compound	symmetry	measured	theory	volume [Å³/atom]
zincblende SiC	-	volume = 10.35 Å³/atom (diffraction)	GGA-PBEsol	10.3
cesium silver telluride CsAg₅Te₃	P4₂/mnm	volume = 27.51 Å³/atom (diffraction)	HSEsol	26.8
Bi₃(TeO₆)(BO₃)	P6₃	volume = 13.97 Å³/atom (293 K, diffraction)	rVV10	14.4
Sr₃Cu₂Sc₂O₅S₂	I4/mmm	volume = 15.42 Å³/atom (diffraction)	MS2	15.2
monoclinic NiP₂	-	volume = 14.50 Å³/atom (diffraction)	MS2	14.5
Hg3Se2Br2	C2/m	volume = 28.79 Å³/atom (diffraction)	SCAN	29.9
Na₂B₈O₁₃	P2₁/c	volume = 10.60 Å³/atom (diffraction)	HSE06+D3	10.3
Pb2(VO)3(SeO3)5	Pnma	volume = 14.74 Å³/atom (293 K, diffraction)	HSE06	15.1
Ni-Ti-In compound Ni₂TiIn	Fm-3m	-	revPBE	14.7
D019 YAl₃	-	-	GGA-PBE	19.8
cesium bismuth telluride CsBi₄Te₆	C2/m	volume = 36.49 Å³/atom (293 K, diffraction)	rVV10	38.7
braunite Mn₇SiO₁₂	-	volume = 10.38 Å³/atom (diffraction)	revPBE	10.9